Calculated properties

Q: What does PET-MAD-S 1.6 (machine-learned potential) give for HfP2S6 [Fdd2] (biaxially strained by +1% in the (001) plane)?
A: The mean atomic volume is 28.0 Å³/atom.

Q: What does MACE-MPA-0 (machine-learned potential) give for chalcopyrite cadmium germanium arsenide (+1.5% (001) biaxial strain, out-of-plane dimension fixed) (remark: without LO-TO splitting)?
A: The highest phonon wavenumber at q = 0 (without LO–TO splitting) is 219 1/cm.
When CdGeAs2 (I-42d) is measured, the highest zone-centre phonon is 274 cm⁻¹ (at room temperature, by Raman scattering, on a slice of an ingot).